DFT results

crystal & space group & method & volume by a learned potential, on a structure that it relaxed and DFT didn't [Å³ per atom] & formation energy by a learned potential, on a structure that it relaxed and DFT didn't [eV per atom] & energy above rivals by a learned potential, on a structure that it relaxed and DFT didn't [meV per atom] & experimental value \\
\hline
PbO (plumbous oxide) & I41/a, No. 88 & a learned potential, on a structure that the potential relaxed and DFT didn't & 21.65 & -1.064 & 68 & PbO (P4/nmm): volume = 19.88 Å³/atom (300 K, diffraction); PbO (α, tetragonal, P4/nmm): formation enthalpy = -219 kJ/mol \\
Ag16O5 & P-42m & a learned potential, on a structure that the potential relaxed and DFT didn't & 16.96 & -0.012 & 55 & - \\
Sc5MgRuRh & Cm & a learned potential, on a structure that the potential relaxed and DFT didn't & 20.28 & -0.399 & 66 & - \\
Rb4Hg3 & P63/m, No. 176 & a learned potential, on a structure that the potential relaxed and DFT didn't & 54.29 & -0.121 & 54 & - \\
Na4PdO2 & R-3m, No. 166 & a learned potential, on a structure that the potential relaxed and DFT didn't & 14.71 & -1.066 & 150 & - \\
Li3TlBi2 & Cmce, No. 64 & a learned potential, on a structure that the potential relaxed and DFT didn't & 25.92 & -0.347 & 96 & - \\
B2O3 (diboron trioxide) & P21/m, No. 11 & a learned potential, on a structure that the potential relaxed and DFT didn't & 12.91 & -2.645 & 42 & B2O3 (P3121): volume = 9.05 Å³/atom (diffraction); B2O3 (amorphous): formation enthalpy = -297.6 kcal/mol, or -2.581 eV/atom (298 K, glass) \\
Na5HP2O8 & Pm, No. 6 & a learned potential, on a structure that the potential relaxed and DFT didn't & 12.79 & -2.338 & 42 & - \\
Zr3CdAl & P2/m, No. 10 & a learned potential, on a structure that the potential relaxed and DFT didn't & 20.61 & -0.230 & 72 & - \\
Na2CaH4 & Fd-3m & a learned potential, on a structure that the potential relaxed and DFT didn't & 15.68 & -0.298 & 130 & - \\
Ni4Be3Si3 & P3m1, No. 156 & a learned potential, on a structure that the potential relaxed and DFT didn't & 11.00 & -0.384 & 56 & - \\
Y2NiPb6 & Fm-3m, No. 225 & a learned potential, on a structure that the potential relaxed and DFT didn't & 26.38 & -0.155 & 202 & - \\
LiMg2In2Ga & Pmma, No. 51 & a learned potential, on a structure that the potential relaxed and DFT didn't & 20.60 & -0.147 & 53 & - \\
LiNb2N3 & C2/m & a learned potential, on a structure that the potential relaxed and DFT didn't & 9.96 & -1.134 & 23 & - \\
K2LiB3F12 & P213, No. 198 & a learned potential, on a structure that the potential relaxed and DFT didn't & 15.00 & -3.219 & 43 & - \\
LiNiBe2 & Fm-3m, No. 225 & a learned potential, on a structure that the potential relaxed and DFT didn't & 9.28 & -0.086 & 174 & - \\